{"formula": "HgCd3S2Te2", "sg": "R3m", "xc": "Stillinger-Weber (force field)", "bulk modulus [GPa]": 48}
{"formula": "InY7O12", "sg": "Pm", "xc": "r2SCAN+rVV10", "mean electron mass [m_e]": 0.88}
{"formula": "SiO2", "sg": "Pbca", "xc": "r2SCAN+SOC", "theoretical band gap [eV]": 6.87, "experimental value": "SiO2 (hexagonal, P3121): band gap = 8.9 eV (direct)"}
{"formula": "PtV5", "sg": "Cmmm", "xc": "PET-MAD-S 1.6 (machine-learned potential)", "bulk modulus [GPa]": 186}
{"formula": "Hf2TiZrO8", "sg": "Immm", "xc": "PET-OMAD-S (machine-learned potential)", "bulk modulus [GPa]": 213}
{"formula": "CoB", "sg": "P63/mmc", "case": "constrained to the IrB lattice", "xc": "MS-PBEl", "remark": "doubtful", "net moment [μB/atom]": 0.00}
{"formula": "AgMo7", "sg": "P4/mmm", "xc": "DFT (r2SCAN)", "lattice constant a [Å]": 6.300, "lattice constant c [Å]": 3.192, "density [g/cm³]": 10.21, "mean distance to the nearest neighbour [Å]": 2.710}
{"formula": "Co2AlGe", "sg": "P4/mmm", "case": "on the lattice of Co2AlSi", "xc": "DFT (r2SCAN)", "mean distance to the nearest neighbour [Å]": 2.413, "mean distance from the Ge site to its 8 nearest neighbours [Å]": 2.413}
{"formula": "ordered Cd0.5Zn0.5Te", "sg": "R3m", "case": "shear strain of +6.75% between the [1-100] and [0001] directions", "xc": "DFT (r2SCAN)", "mean distance to the nearest neighbour [Å]": 2.695, "shortest distance from Te to its first shell of neighbours [Å]": 2.647, "longest distance from Te to its first shell of neighbours [Å]": 2.830}
{"formula": "TaTiLaO6", "sg": "P-31c", "xc": "evGW@r2SCAN", "theoretical band gap [eV]": 6.59}
{"formula": "CdHgZn2S4", "sg": "Cm", "xc": "hybrid DFT (HSE06)", "volume [Å³/atom]": 22.7}
{"formula": "AlIn2As3", "sg": "P-3m1", "xc": "WC", "theoretical band gap [eV]": 0.00}
{"formula": "InAuLaCa", "sg": "F-43m", "xc": "DFT (PBEsol)", "elastic Debye temperature [K]": 178.2}
{"formula": "InZn2SrSi", "sg": "I4mm", "xc": "DFT (PBEsol)", "volume [Å³/atom]": 20.8}
{"formula": "CsBrCl2", "sg": "R-3m", "xc": "DFT (PBEsol)", "bulk modulus [GPa]": 13}
{"formula": "ordered Si0.875Sn0.125", "sg": "I-42m", "xc": "DFT (r2SCAN)", "elastic constant C33 [GPa]": 149.4, "elastic constant C44 [GPa]": 73.24, "Poisson's ratio (Hill average)": 0.217, "Vickers hardness (empirical estimate) [GPa]": 9.227, "longitudinal speed of sound in a polycrystal [km/s]": 7.479, "transverse speed of sound in a polycrystal [km/s]": 4.495}
{"formula": "PbCo2Sc", "sg": "Fm-3m", "xc": "DFT (LDA)", "volume [Å³/atom]": 14.5}
{"formula": "ordered Bi2Se0.5Te2.5", "sg": "R-3m", "case": "uniaxially strained by -1.6% along [1-100]", "xc": "r2SCAN+rVV10", "lowest optical phonon at the zone centre (negative if imaginary) [cm⁻¹]": 14.66}
{"formula": "Fe2P2O7", "sg": "C2/m", "xc": "hybrid DFT (HSE06)", "largest spin moment on one atom [μB]": 3.723}
{"formula": "Ta2Si3C4Ge", "sg": "I-4m2", "xc": "DFT (PBEsol)", "energy of formation [eV/atom]": 0.26}
{"formula": "MgHgTe2", "sg": "P-4m2", "case": "+1% biaxial strain in the (001) plane", "xc": "hybrid DFT (HSE06)", "theoretical smallest direct gap [eV]": 1.350, "energy relative to the unstrained cell [meV/atom]": 0.872, "mean in-plane stress, positive in tension [GPa]": 0.402}
{"formula": "MoW2B6", "sg": "R-3m", "xc": "hybrid DFT (HSE06)", "energy of formation [eV/atom]": -0.13}
{"formula": "InHfSe", "sg": "P4/nmm", "xc": "vdW-DF3-opt2", "energy of formation [eV/atom]": -0.64}
{"formula": "NbGaO4", "sg": "Cmcm", "xc": "DFT (PBEsol)", "volume [Å³/atom]": 12.5, "experimental value": "NbGaO4 (C2): volume = 12.59 Å³/atom (diffraction)"}
{"formula": "Cd2AlAsN4", "sg": "Pmn21", "xc": "hybrid DFT (HSE06)", "theoretical band gap [eV]": 1.98}
{"formula": "BaSiF6", "sg": "R-3", "xc": "PET-MAD-S 1.6 (machine-learned potential)", "bulk modulus [GPa]": 28}
{"formula": "ordered Mg0.5Hg0.5Se", "sg": "P3m1", "xc": "PET-MAD-S 1.6 (machine-learned potential)", "lowest optical phonon at the zone centre (negative if imaginary) [cm⁻¹]": 24.52}
{"formula": "La2FeMo3C4", "sg": "C222", "xc": "MACE-MPA-0 (machine-learned potential)", "remark": "doubtful: the cell and its end members may not have kept one structure", "energy of mixing from LaFe2C2 and LaMo2C2 in the I4/mmm structure [meV/atom]": 24.38}
{"formula": "ZnCd2", "sg": "C2/m", "case": "constrained to the Au2Zn lattice", "xc": "optB88-vdW", "density of states within about 0.2 eV of the Fermi level [states/eV per atom]": 0.299, "mean Fermi velocity [10⁵ m/s]": 13.83}
{"formula": "Ga2AlBN4", "sg": "P-42m", "case": "+1.5% biaxial strain in the (001) plane, other dimensions held", "xc": "DD-r2SCANH", "theoretical smallest direct gap [eV]": 4.518}
{"formula": "PtLi2In", "sg": "P4/mmm", "xc": "DFT (PBEsol)", "lowest optical phonon at the zone centre (negative if imaginary) [cm⁻¹]": 85.46, "resistivity from phonons at 300 K (in the basal plane) [μΩ cm]": 10.69, "resistivity from phonons at 300 K (along c) [μΩ cm]": 18.22, "electron-phonon coupling constant λ": 0.520, "electrons' mean free path at 300 K [nm]": 8.776}
{"formula": "CdZnSr2O2Se2", "sg": "Cm", "xc": "hybrid DFT (HSE06)", "theoretical band gap [eV]": 2.76}